Computed values

| Crystal | Symmetry | Functional | Volume [Å³/atom] | experiment |
|---|---|---|---|---|
| MnSeO₃ | P2₁/c, monoclinic | r2SCAN+U | 14.5 | volume 14.35 Å³/atom (293 K, diffraction) |
| AgAuTeSe₃ | P2₁/m, monoclinic | r2SCAN+rVV10 | 24.9 | - |